| crystal | space group | system | functional | volume [Å³ per atom] | expt. |
|---|---|---|---|---|---|
| rubidium copper manganese sulfide RbCuMnS2 | I-4m2 | (100)-plane biaxial strain: -1% | GGA-PBEsol | 20 | - |
| C40 TaGe2 | - | - | PET-OMat-S (machine-learned potential) | 16 | volume = 15.79 Å³/atom (diffraction) |